First-principles data

Within HSE06, with r2SCAN's spin-orbit correction, β′-MoO3 (wavelength: 355, thickness: 2000, diameter: 50, bias: 3, gap: HSE06, bands: semilocal) is found to have a theoretical band gap in the photodiode of 2.75 eV.

LiCu2AlS4 (I-4) was studied in r²SCAN (remark: the magnetic order is undecided), where its largest atomic moment equals 0.25 μB, its magnetisation equals 0.09 T, its size of the spin polarisation at Fermi level equals 1 % and its lead of parallel spins over the best other order equals 0.0 meV per magnetic atom.

Li3MgHf12N16 (Im-3m) was studied in r²SCAN, where its net moment equals 0.00 μB per atom.

Within HSE, LiAlW4Si7N16 (R3m) is found to have a theoretical band gap of 2.75 eV.

Within r²SCAN, Pt4InBiTe2 (P-6m2) is found to have a theoretical band gap of 0.00 eV.

Antisite magnesium on the indium sublattice (MgIn) in AgMg2InS4 (Cmmm) was studied in the study of a defect (r2SCAN+rVV10, against HSE06's band edges), where its defect's formation energy in mid-gap, under the growth that favours it equals 0.36 eV.

ScTiSbO6 (P42nm) was studied in HSE, where its net moment equals 0.00 μB per atom.

Hf6Sn2O (Fm-3m) was studied in r²SCAN, where its theoretical band gap equals 0.00 eV.

Co3Cu (Pm-3m) was studied in r²SCAN, where its bulk modulus equals 196 GPa.

SrAu2Sn2 (P4/nmm) was studied in r²SCAN, where its energy of formation equals -0.58 eV per atom.

Within Boltzmann equation in r2SCAN, GdMgRuB6 (P2/m) is found to have a share of the lattice thermal conductivity that is tunnelling between modes at 300 K by the Boltzmann equation in r2SCAN of 1.80 % and a mean width of the phonons, as a share of their frequency, at 300 K by the Boltzmann equation in r2SCAN of 0.61 %.

BaAu2SnTe4 (P-421c) was studied in r²SCAN, where its energy of formation equals -0.63 eV per atom.

Within r²SCAN, Cu15Zn20FeS36 (P3m1) is found to have a density of 4.31 g/cm³, an energy above competing phases of 22 meV/atom, a cohesive energy of 3.43 eV/atom and a states at Fermi level of 0.40 per eV per atom.

Within r2SCAN+rVV10, K3CuO2F2 (Immm) is found to have a density of 3.05 g/cm³, an energy above competing phases of 37 meV/atom and a cohesive energy of 3.82 eV/atom.

HfTiSnO6 (Pna21) was studied in r²SCAN, where its density equals 7.16 g/cm³ and its energy above competing phases equals 25 meV/atom.

TiGe (Cmcm) was studied in r²SCAN, where its density equals 6.26 g/cm³, its energy above competing phases equals 39 meV/atom, its cohesive energy equals 4.91 eV/atom and its states at Fermi level equals 0.45 per eV per atom. In experiments on TiGe (orthorhombic, Pmm2), the density is 5.86 g/cm³.

NaBiTi2O6 (R3) was studied in r2SCANh, where its theoretical band gap equals 3.90 eV. As measured, NaBiTi2O6 (alloy, R3c) has a band gap of 3.26 eV (diffuse reflectance).

Within r2SCAN+rVV10, GeAs (R3m) is found to have a volume of 24.1 Å³ per atom.

Ca2Ge3O8 (C2/m) was studied in r²SCAN, where its volume equals 11.6 Å³ per atom.

MgIn (P4/mmm) was studied in r²SCAN, where its mean ε2 of the transitions between bands from 800 to 2500 nm equals 16.4, its mean absorption of a small sphere in water from 700 to 1350 nm equals 3.0 μm² per μm³ and its mean absorption of a small sphere in water from 400 to 700 nm equals 5.5 μm² per μm³.

Within r²SCAN, HgGeF6 (P-1) is found to have a bulk modulus of 56 GPa.

Ba7PbMn6O20 (Cm) was studied in r²SCAN, where its volume equals 13.9 Å³ per atom.

Within r²SCAN, LiAl2F7 (C2/c) is found to have a theoretical band gap of 8.63 eV.

CaSn4Te5 (Imm2) was studied in r2SCAN+rVV10, where its volume equals 31.9 Å³ per atom.

Within r2SCAN+rVV10, ZnB2Se4 (I-42m) is found to have a bulk modulus of 76 GPa.

ZnWMoO6 (P42nm) was studied in r²SCAN, where its density equals 7.46 g/cm³, its energy above competing phases equals 82 meV/atom and its cohesive energy equals 5.62 eV/atom.

Within harmonic phonons (r2SCAN+U, with PBEsol+U's Born charges), LaCr3O6 (Cmcm) is found to have a lowest optical phonon at Γ (negative if imaginary) by r2SCAN+U of 68 cm⁻¹, a highest phonon at Γ without the LO shift by r2SCAN+U of 675 cm⁻¹, a lowest phonon among the waves that double the cell (negative if imaginary) by r2SCAN+U of 41 cm⁻¹, a most imaginary phonon (negative, or 0 if there is none) by r2SCAN+U of 0 cm⁻¹, a top of the phonon spectrum by r2SCAN+U of 676 cm⁻¹ and a mean phonon frequency by r2SCAN+U of 389 cm⁻¹.

Within r²SCAN, SrAl2GeO6 (P21/c) is found to have a density-of-states mass of the electrons of 0.42 mₑ, a density-of-states mass of the holes of 8.42 mₑ, an electrons' least distance to the next band, among the states near their edge of 1.64 eV, an electron mass in the lightest direction of 0.40 mₑ, an electron mass in the heaviest direction of 0.45 mₑ and a distance from the electrons' edge to the other spin's of 0.00 eV.

Within r²SCAN, ScMnPt2 (P4/mmm) is found to have a shear modulus of 71 GPa and a Young's modulus of 185 GPa.

BeAlB4(0001) surface (P6/mmm) was studied in r²SCAN, where its work function equals 3.00 eV.

CoOCl (Pmmn) was studied in r2SCAN+U+rVV10, where its energy of formation equals -0.93 eV per atom.

Within r²SCAN, Mn2SbTe (P-6m2) is found to have an energy of formation of -0.31 eV per atom.